- ordered ZrTaSi₀.₇₅Ge₀.₂₅ (space group I4mm): GGA-PBEsol ΔEf -0.74 eV/atom
- TiMoSSe3 (space group P3m1): SCAN (remark: doubtful: it includes the strain energy of another functional's geometry) ΔEf -0.97 eV/atom
- SrLa₂SnO₆ (space group R3̄), -4.5% strain along the [112̄0] axis, no transverse cell relaxation: GGA-PBEsol (remark: without LO-TO splitting) highest Γ-point phonon frequency 650 cm^-1
- Ta₃Au₂ (space group I4/mmm): optB86b-vdW cell volume per atom 17.5 A^3/atom
- ordered Mg₀.₇₅Zn₀.₂₅O (space group Cmmm), pressure: 8 GPa: PET-MAD-S 1.6 (machine-learned potential) lattice thermal conductivity at 300 K, averaged over x, y and z 25.98 W/m·K, lattice thermal conductivity (κxx + κyy + κzz)/3 at 300 K with one isotope per element 27.64 W/m·K
- InGaAl2N4 (space group I-4), +3% biaxial strain in the (001) plane, other dimensions held: HSE calculated minimum vertical band gap 2.881 eV
- B2NP (space group P-4m2): DD-RSH-CAM calculated Eg 2.17 eV
- BaHfN₂ (space group I4̄2d): GGA-PBEsol (remark: without LO-TO splitting) highest Γ-point phonon frequency 812 cm^-1
- SrCd₄ (space group I4/mmm): GGA-PBEsol lowest Γ-point phonon frequency excluding acoustic modes (imaginary reported as negative) 52.87 cm^-1
- CaPtAl (space group P4/nmm): GGA-PBEsol cell volume per atom 20.6 A^3/atom [experiment: CaPtAl (Pnma): volume = 19.82 Å³/atom (293 K, diffraction)]
- MAX-phase Ta₂GaC, ε_[11̄00] = +1.2%, uniaxial: MACE-MPA-0 (machine-learned potential) (remark: without LO-TO splitting) highest Γ-point phonon frequency 551 cm^-1
- TiAgAl (space group Immm): vdW-DF-cx density of states N(E) averaged over approximately EF ± 0.2 eV 0.940 states/eV per atom
- HfSSe (space group P6₃mc): rVV10 cell volume per atom 24.5 A^3/atom
- SrYPt2Zn2 (space group P-3m1): HSE bulk modulus K 68 GPa
- Sn₅Si₂C (space group P3m1): GGA-PBEsol single-crystal elastic constant C33 128.7 GPa, single-crystal elastic constant C44 24.00 GPa, Poisson's ratio (Voigt–Reuss–Hill average) 0.300, polycrystalline longitudinal sound velocity 4.141 km/s, polycrystalline shear wave velocity 2.212 km/s, Debye temperature (elastic) 248.9 K
- CsIrTe₂ (space group R3̄m), ε_[0001] = +1.5%, uniaxial: r²SCAN+D3(BJ)-ATM cell volume per atom 30.8 A^3/atom
- BaSe₂O₆ (space group R3): r²SCAN+D3(BJ) ΔEf -1.22 eV/atom
- TaReS₃Te (space group P3m1): r²SCAN+rVV10 density of states N(E) averaged over approximately EF ± 0.2 eV 0.712 states/eV per atom
- ordered In₀.₈Ga₀.₂P₀.₄Sb₀.₆ (space group R3m), fixed In₄GaAs₂Sb₃ cell: HSE calculated Eg 0.00 eV
- Ta₂O₅ (space group C2/m): SevenNet-0 (machine-learned potential) (remark: doubtful: it relaxed to a cell whose proportions differ from the given one's by over 8%) cell volume per atom 18.9 A^3/atom [experiment: Ta2O5 (Pmmm): volume = 12.73 Å³/atom (diffraction)]
- CsRb₂InBr₄ (space group P2/m), ε_[010] = +3.6%, uniaxial: GGA-PBEsol strain energy 1.833 meV per atom, uniaxial stress (+ tensile, − compressive) 0.417 GPa
- Cd2SnSeS3 (space group Cm): GGA-PBEsol cell volume per atom 26.5 A^3/atom
- Zr6ScGa2N3 (space group C2/m): HSEsol cell volume per atom 16.3 A^3/atom
- NiAu (space group P4/nmm), pressure: 8 GPa: GGA-PBEsol density of states N(E) averaged over approximately EF ± 0.2 eV 0.999 states/eV per atom, Fermi velocity averaged over the Fermi surface 2.434 10⁵ m/s, spin polarization P close to the Fermi level -58.12 %, maximum local spin moment 0.453 μ_B